Measurements on Au (Fm-3m) find a volume of 16.96 Å³/atom (diffraction).
Q: What does PBE give for fcc gold?
A: The volume per atom is 18.2 Å³/atom.

Q: What does GFN1-xTB (tight binding) give for Co3 Ir1 Si4 (space group R3, rhombohedral) (ε_biax = -1% in the (0001) plane)?
A: The lowest zone-centre optic mode frequency (negative when imaginary) is 124.6 cm⁻¹.

Q: What does PBEsol give for a sheet of TiTaS2Te2 (+1% biaxial strain in its plane)?
A: The N(E) within ~0.2 eV of E_F is 0.592 states/eV per atom, the strain energy E_s is 1.708 meV/atom and the average in-plane stress (tensile positive) is 0.832 N/m.

Task: estimate the LDA result for Sn4S5Se3 (space group Cm) (Cm order with 50% unlike pairs).
Answer: formation enthalpy -0.43 eV atom⁻¹

Task: estimate the PBEsol result for CuPt-type Ga2AsSb (+2.4% biaxial strain in (11-20), no Poisson relaxation).
Answer: mean nearest-neighbour distance 2.541 angstrom, smallest first-neighbour distance of antimony 2.624 angstrom and first-shell Sb bond distance (max.) 2.705 angstrom

Q: What does PET-MAD-S 1.6 (machine-learned potential) give for a 2D slab of Ga2 Se1 Te1?
A: The in-plane ⟨Y_2D⟩ is 63.08 N/m.

Q: What does PBEsol give for Al2 As1 P1 (space group P-4m2, tetragonal)?
A: The volume per atom is 21.9 Å³/atom.

Task: estimate the SevenNet-0 (machine-learned potential) result for In3 Te4 Y1 (space group I422, tetragonal).
Answer: volume per atom 30.6 Å³/atom